{"compound": "orthorhombic Ti₈CN₃", "space_group": "C222", "system": "at 8 GPa", "method": "DFT-PBEsol", "cell parameter a [Å]": 5.778, "unit-cell parameter b [Å]": 8.635, "lattice parameter c [Å]": 5.780, "D_calc [g/cm3]": 5.032, "average nearest-neighbor distance ⟨dNN⟩ [Å]": 2.025, "smallest first-neighbour distance of carbon [Å]": 2.040}
{"compound": "Pb2BiTaO6", "space_group": "Fm-3m", "method": "DFT-PBE", "cell volume per atom [A^3/atom]": 15.9}
{"compound": "Pt4Zn3Ga3", "space_group": "P2/m", "method": "PET-OMAD-S (machine-learned potential)", "cell volume per atom [A^3/atom]": 16.0}
{"compound": "ilmenite-type MnSnO₃", "system": "biaxially strained by -3% in the (0001) plane", "method": "mBJ", "largest local spin magnetic moment μ_spin [μ_B]": 4.598}
{"compound": "orthorhombic CoWP", "space_group": "Pnma", "system": "biaxially strained by -1.2% in the (001) plane", "method": "PET-OMat-S (machine-learned potential)", "ΔE vs. the undeformed cell [meV atom⁻¹]": 4.555, "mean in-plane stress σ∥ (positive = tensile) [GPa]": -4.984}
{"compound": "wurtzite ZnS", "space_group": "P6₃mc", "method": "MACE-MPA-0 (machine-learned potential)", "cell volume per atom [A^3/atom]": 20.3, "experiment": "volume 19.81 Å³/atom (diffraction)"}
{"compound": "tetragonal HfZrSi₂O₈", "space_group": "I4̄", "system": "uniaxially strained by +2% along [001], zero transverse strain", "method": "DFT-PBEsol", "electron effective mass m* [m_e]": 6.50}
{"compound": "orthorhombic HfNbZr₂S₈", "space_group": "C222", "method": "DFT-PBE", "remark": "doubtful", "D(E) averaged from about 0.4 eV below to about 0.4 eV above EF [states/eV per atom]": 0.326}
{"compound": "tetragonal BaCaTi₂O₆", "space_group": "P4/mmm", "method": "DFT-PBE", "ΔHf [eV/atom]": -3.07}
{"compound": "marcasite-type RuAs₂", "space_group": "Pnnm", "method": "DFT-PBEsol", "remark": "doubtful: the k-points may have missed a band edge, or a crossing of bands", "calculated energy band gap [eV]": 0.44, "experiment": "band gap 0.69 eV (powder, temperature-dependent resistivity)"}
{"compound": "chalcopyrite LiInTe₂", "method": "PET-OMat-S (machine-learned potential)", "frequency of the lowest Γ-point optical mode (negative values denote imaginary frequencies) [1/cm]": 38.39}
{"compound": "monoclinic In₂GeSiO₇", "space_group": "Cm", "method": "revPBE", "remark": "doubtful", "hole effective mass (harmonic mean over directions) [m_e]": 2.474}
{"compound": "B2 CoAl", "space_group": "Pm3̄m", "method": "DFT-PBE", "cell volume per atom [A^3/atom]": 11.6}
{"compound": "Na2Si2O5", "space_group": "P4/mmm", "system": "+0.5% biaxial strain in the (100) plane", "method": "DFT (r2SCAN)", "ΔE vs. the undeformed cell [meV atom⁻¹]": -0.197, "mean in-plane stress σ∥ (positive = tensile) [GPa]": -0.848}
{"compound": "MoSe₂", "system": "sheet, uniaxially strained by -0.5% along a shortest lattice vector", "method": "DFT-PBE", "ΔE vs. the undeformed cell [meV atom⁻¹]": 0.320, "in-plane uniaxial stress (+ tensile, − compressive) [N/m]": -0.530}
{"compound": "rhombohedral TiCuRu₂", "space_group": "R3m", "method": "PET-OMat-S (machine-learned potential)", "cell volume per atom [A^3/atom]": 14.2}